Calculated properties

| Compound | Symmetry | System | Functional | Remark | Result | observed |
|---|---|---|---|---|---|---|
| C4H10O | #1 | at 3 gigapascals | DD-PBE0 | - | calculated minimum direct band gap 10.11 eV | - |
| Al3In5Ba2 | #115 | (001) biaxial strain, ε = +1.5% | PBEsol | - | atomic volume 27.1 A^3/atom | - |
| Co2RuW2Si4 | #156 | - | HSE06 | - | atomic volume 14.2 A^3/atom | - |
| CoFeY2Ge4 | #5 | (001) biaxial strain, ε = +2.25% | PBEsol | - | density of states within about 0.4 eV of the Fermi energy 0.729 states/eV per atom; strain energy per atom 8.226 meV per atom; direction-averaged in-plane stress σip (positive for tension) 3.427 GPa | - |
| Cu3Ag4 | #139 | - | PBEsol | - | density of states within about 0.2 eV of the Fermi energy 0.289 states/eV per atom | - |
| KLaHf2O6 | Amm2 | - | PBEsol | - | unit-cell edge length a 8.221 Å; unit-cell edge length b 5.746 Å; c-axis lattice parameter 5.772 Å; ρ 7.686 g/cm^3; average nearest-neighbor distance 2.177 Å | - |
| CdSnSSe | #10 | - | PBEsol | doubtful | extinction coefficient k at 589 nm 1.816 | - |
| CS14 | R-3m | at 3 GPa | AM05 | - | calculated band gap 2.19 eV | - |
| AlGa2NiRu2Ti3 | #38 | - | SevenNet-0 (machine-learned potential) | - | lowest Γ-point phonon frequency excluding acoustic modes (imaginary reported as negative) 75.61 cm-1 | - |
| FeAcNaH6 | #156 | - | mBEEF | - | calculated minimum direct band gap 1.735 eV | - |
| Ag2Au | #71 | - | MS-PBEl | - | atomic volume 17.1 A^3/atom | - |
| InAgTi6 | #200 | at 1.5 gigapascals | AM05 | - | atomic volume 16.6 A^3/atom | - |
| SnNiTi | #216 | constrained to the ZrNiSn lattice | r2SCAN | - | highest spin magnetic moment among all atomic sites 0.000 Bohr magnetons; Poisson's ratio νH in the Hill approximation 0.217; longitudinal sound speed in the polycrystalline material 4.950 km s⁻¹; polycrystalline shear wave velocity 2.977 km s⁻¹; Debye temperature ΘD from the average sound velocity 367.0 K | unstrained SnNiTi (F-43m): Debye temperature 417 K (calorimetric, low-temperature specific heat); unstrained SnNiTi (half-Heusler, F-43m): Poisson's ratio 0.271 (polycrystal, hot-pressed) |
| RhAg3Cu4 | P2/m | +0.8% biaxial strain in the (001) plane | r2SCAN | - | density of states within about 0.2 eV of the Fermi energy 0.459 states/eV per atom; strain energy per atom 1.452 meV per atom; direction-averaged in-plane stress σip (positive for tension) 1.954 GPa | - |
| Mg2RuH6 | Fm-3m | +1% uniaxial strain along [111] | PBEsol | doubtful: two programs disagree under PBEsol | harmonic average of the effective mass of holes over crystal directions 8.208 m₀ | - |
| C26H8Br2F14N2O4 | P-1 | at 0.5 GPa | mBEEF | doubtful | harmonic average of the effective mass of holes over crystal directions 5.147 m₀ | - |